crystal	space group	system	functional	remark	result	expt.
rhombohedral Ga₇CCl₁₂	R3̄, #148	external pressure of 8 GPa	PBE	-	mean density of states in a window of roughly ±0.4 eV centred on E_F 0.170 states/eV per atom	-
monoclinic Ta₇WC₆Si₂	Cm, #8	-	PBE	-	mean density of states in a window of roughly ±0.4 eV centred on E_F 0.381 states/eV per atom	-
B31 NiSi	-	-	PBE	-	mean density of states in a window of roughly ±0.4 eV centred on E_F 0.269 states/eV per atom	-
monoclinic LuLa₄Sc₃Si₄	C2/m, #12	uniaxial strain ∥ [001]: -0.5%	PBEsol	-	mean density of states in a window of roughly ±0.4 eV centred on E_F 1.089 states/eV per atom; E(ε) − E(0) 0.237 meV/atom; σ (uniaxial, tension positive) -0.576 GPa	-
Ti2RuAl3	I-4m2	-	PBE	-	mean density of states in a window of roughly ±0.4 eV centred on E_F 0.539 states/eV per atom	-
monoclinic W₂NbCN₂	Cm, #8	Cm site ordering, fraction of unlike pairs = 67%	r²SCAN	-	mean density of states in a window of roughly ±0.4 eV centred on E_F 0.351 states/eV per atom; relative energy vs. Pm ordering 10.70 meV/atom	-
La3Ta2N3O4	I-4m2	-1.5% uniaxial strain along [110]	r²SCAN	-	mean density of states in a window of roughly ±0.4 eV centred on E_F 0.254 states/eV per atom; E(ε) − E(0) 2.042 meV/atom; σ (uniaxial, tension positive) -3.066 GPa	-
orthorhombic Ru₃Rh₂NiAl₆	Immm, #71	-	PBE	-	mean density of states in a window of roughly ±0.4 eV centred on E_F 0.246 states/eV per atom	-
hexagonal TaNb₅N₆	P6̄, #174	-	PBEsol	-	mean density of states in a window of roughly ±0.4 eV centred on E_F 0.139 states/eV per atom	-
monoclinic ordered PdTe₀.₅Se₁.₅	Pc, #7	-1.5% biaxial strain parallel to (001)	optB86b-vdW	-	mean density of states in a window of roughly ±0.4 eV centred on E_F 0.565 states/eV per atom	-
tetragonal ScNb₃Al₁₂	P4mm, #99	-	PBE	-	mean density of states in a window of roughly ±0.4 eV centred on E_F 0.344 states/eV per atom	-
Ga3B3N5As	P3m1	-	rSCAN	doubtful	mean density of states in a window of roughly ±0.4 eV centred on E_F 0.103 states/eV per atom	-
orthorhombic MnFeNi₂	Pmmm, #47	+2% biaxial strain parallel to (001)	AM05	-	mean density of states in a window of roughly ±0.4 eV centred on E_F 0.974 states/eV per atom; largest atomic spin magnetic moment 2.930 μB	-
Si2GeSn	Cm	-0.5% biaxial strain in the (001) plane	PBEsol	-	mean density of states in a window of roughly ±0.4 eV centred on E_F 0.098 states/eV per atom; E(ε) − E(0) 0.706 meV/atom; average in-plane stress (σ_xx + σ_yy)/2 (tensile > 0) -0.831 GPa	-
monoclinic HfTiVN₃	C2/m, #12	-	RPBE	-	mean density of states in a window of roughly ±0.4 eV centred on E_F 0.481 states/eV per atom; DOS spin polarization near E_F 14.88 %; largest atomic spin magnetic moment 1.185 μB	-
WPO5	Pnma	-	r²SCAN	doubtful	mean density of states in a window of roughly ±0.4 eV centred on E_F 0.361 states/eV per atom	-
tetragonal NbZrTi₂O₈	P4̄m2, #115	-	PBEsol	doubtful	mean density of states in a window of roughly ±0.4 eV centred on E_F 0.349 states/eV per atom; DOS spin polarization near E_F 59.06 %	-
rhombohedral Gd₂Zn₁₇	R3̄m, #166	-	PBEsol	-	mean density of states in a window of roughly ±0.4 eV centred on E_F 0.414 states/eV per atom; DOS spin polarization near E_F -37.25 %; largest atomic spin magnetic moment 6.963 μB	-
orthorhombic Si₂TaGeO₈	Pmm2, #25	-	PBEsol	-	mean density of states in a window of roughly ±0.4 eV centred on E_F 0.170 states/eV per atom	-
monoclinic Zr₂Ti₂Hf₃Si₅	C2, #5	external pressure of 6 GPa	PBE	-	mean density of states in a window of roughly ±0.4 eV centred on E_F 0.687 states/eV per atom	-
filled skutterudite LaFe₄P₁₂	-	-2.4% axial strain along [111] at fixed cross-section	PBE	-	mean density of states in a window of roughly ±0.4 eV centred on E_F 0.299 states/eV per atom; σ (uniaxial, tension positive) -7.848 GPa	-
monoclinic IrPtNi₆Si₈	Pm, #6	+1.2% biaxial strain parallel to (001)	PBEsol	-	mean density of states in a window of roughly ±0.4 eV centred on E_F 0.278 states/eV per atom; E(ε) − E(0) 3.346 meV/atom; average in-plane stress (σ_xx + σ_yy)/2 (tensile > 0) 3.497 GPa	-
trigonal Ga₄Al₂N₅P	P3m1, #156	+2.4% biaxial strain parallel to (0001)	PBE	-	mean density of states in a window of roughly ±0.4 eV centred on E_F 0.039 states/eV per atom; E(ε) − E(0) 13.73 meV/atom; average in-plane stress (σ_xx + σ_yy)/2 (tensile > 0) 7.013 GPa	-
monoclinic Hf₈C₃N₃	C2/m, #12	+1% biaxial strain parallel to (001)	optB88-vdW	-	mean density of states in a window of roughly ±0.4 eV centred on E_F 0.439 states/eV per atom	-
monoclinic Sc₇Cl₁₀	C2/m, #12	-0.5% biaxial strain parallel to (001)	r²SCAN	-	mean density of states in a window of roughly ±0.4 eV centred on E_F 0.455 states/eV per atom	-
monoclinic PtNiGe₂	P2₁/c, #14	uniaxial strain ∥ [001]: -1.2%	PBEsol	-	mean density of states in a window of roughly ±0.4 eV centred on E_F 0.303 states/eV per atom; E(ε) − E(0) 1.025 meV/atom; σ (uniaxial, tension positive) -1.893 GPa	-
tetragonal HfVN₂	P4/mmm, #123	ferromagnetic (110) planes stacked antiferromagnetically	PBEsol	-	mean density of states in a window of roughly ±0.4 eV centred on E_F 0.650 states/eV per atom; largest atomic spin magnetic moment 1.109 μB; energy relative to the ferromagnetically initialized configuration -11.92 meV per V atom	-
hexagonal WAl₅	P6₃22, #182	-	r²SCAN	-	mean density of states in a window of roughly ±0.4 eV centred on E_F 0.160 states/eV per atom; polycrystalline shear modulus in the Voigt-Reuss-Hill approximation 112.2 GPa; Young's modulus (Voigt–Reuss–Hill average) 265.6 GPa; single-crystal elastic constant C11 274.5 GPa; single-crystal elastic constant C12 71.48 GPa; single-crystal elastic constant C13 63.32 GPa	-
cubic MnPd₂Sb	Pm3̄m, #221	-	PBEsol	-	mean density of states in a window of roughly ±0.4 eV centred on E_F 0.420 states/eV per atom; DOS spin polarization near E_F -9.08 %; largest atomic spin magnetic moment 3.946 μB	MnPd2Sb (Fm-3m): ordered moment 4.4 μB (for Mn, magnetic and neutron diffraction study)
trigonal Sn₂Si₄C₅Ge	P3m1, #156	+1% biaxial strain parallel to (0001)	r²SCAN	-	mean density of states in a window of roughly ±0.4 eV centred on E_F 0.151 states/eV per atom	-
monoclinic RhBi₂	P2₁/c, #14	-	r²SCAN	-	mean density of states in a window of roughly ±0.4 eV centred on E_F 0.314 states/eV per atom	-
hexagonal NbRuN₂	P6̄, #174	external pressure of 1.5 GPa	vdW-DF	-	mean density of states in a window of roughly ±0.4 eV centred on E_F 0.622 states/eV per atom	-